Calculated properties

DFT (r2SCAN) predicts that SrBiO3 [C2/m] has a ρ_calc of 7.33 g/cm³, a formation energy with respect to competing phases of 19 meV/atom and a cohesive energy of 4.50 eV atom⁻¹.

PET-MAD, on structures that it relaxed and DFT didn't predicts that YNiGe2 (131) [Cmcm] (remark: on (131), with the saddle 0.26 eV below the gas) has an Ea(H2(g) dissociative adsorption, MLIP//MLIP) of 0.00 eV.

DFT (r2SCAN) gives ThFe4P2 (221) [P42/mnm] a surface energy per unit area of 1.56 J m⁻².

DFT (r2SCAN) gives SrAl2O4 [Pnma] a ρ_calc of 4.80 g/cm³, a formation energy with respect to competing phases of 162 meV/atom and a cohesive energy of 6.07 eV atom⁻¹.

r2SCAN+D3 gives TiS3 [P21/m] a net magnetic moment μ of 0.00 μ_B/atom.

r2SCAN+rVV10 predicts that ScTiSb [Pnma] has an incompressibility of 96 GPa.

DFT (r2SCAN) gives NaCu3Pt4O12 [Im-3] a ρ_calc of 9.49 g/cm³, a cohesive energy of 4.21 eV atom⁻¹ and a density of states at the Fermi level of 0.252 per eV per atom.

DFT (r2SCAN) gives Zn2SnSiN4 [Pc] a ρ_calc of 5.88 g/cm³, a formation energy with respect to competing phases of 12 meV/atom and a cohesive energy of 4.27 eV atom⁻¹.

DFT (r2SCAN) gives Ba3C11O2 [C2/m] a weighted surface energy of the Wulff shape of 0.60 J m⁻², a Wulff area fraction of the main facet family of 68 %, an equilibrium crystal shape (ECS) flatness of 6, an elongation of the Wulff polyhedron of 1.03, an equilibrium morphology sphericity of 0.57 and a nanoparticle formation energy (size 5 nm) of -0.621 eV atom⁻¹.

r2SCAN+rVV10 predicts that the (0001) surface of CsHfReN4 [R-3m] has a surface energy per unit area of 0.21 J m⁻².

DFT (r2SCAN) gives CsBa3Sc12Ge4N9 [P4/nmm] (remark: the magnetic order is undecided) a net magnetic moment μ of 0.02 μ_B/atom.

hybrid DFT (HSE06) gives PbZn5S6 [C2/m] a calculated band gap of 2.62 eV.

DFT (r2SCAN) gives LiCu4Cd10Ga5S20 [P2] an E_f of -0.77 eV atom⁻¹.

r2SCAN+D4 gives HAsO3 [P-1] a ρ_calc of 4.44 g/cm³ and a formation energy with respect to competing phases of 24 meV/atom.

DFT (r2SCAN) predicts that La5Pd3 [I4/mcm] has an E_f of -0.57 eV atom⁻¹.

hybrid DFT (HSE06) gives Ba6Ca2ZnSe3O18 [P-3m1] an E_f of -2.05 eV atom⁻¹.

HSE06+D3 gives Bi2O3 [P4/nmm] a cell volume per atom of 16.0 Å3/atom. In the lab, Bi2O3 (P-421c) shows a volume of 16.91 Å³/atom (diffraction).

DFT (r2SCAN) predicts that Ca15PoS14 [P63/mmc] has an E_f of -2.39 eV atom⁻¹.

r2SCAN+rVV10 predicts that GaAl3Te6 (001) [P21] has a surface energy per unit area of 0.12 J m⁻².

DFT (r2SCAN) predicts that the (01-15) surface of TiTa6Fe6 [R-3m] has a workfunction of 4.01 eV.

r2SCAN+rVV10 gives CaAs2 [P21/m] a modulus of elasticity in shear of 34 GPa and an elastic modulus of 84 GPa.

DFT (r2SCAN) gives U3Ni3Bi4 [I-43d] a cell volume per atom of 22.5 Å3/atom.

r2SCAN+U+rVV10 gives YMoSbO6 [P-421m] a net magnetic moment μ of 0.00 μ_B/atom.

r2SCANh predicts that Cu3Ge2Nb2O12 [Pn-3] (remark: the magnetic order is undecided) has a net magnetic moment μ of 0.00 μ_B/atom.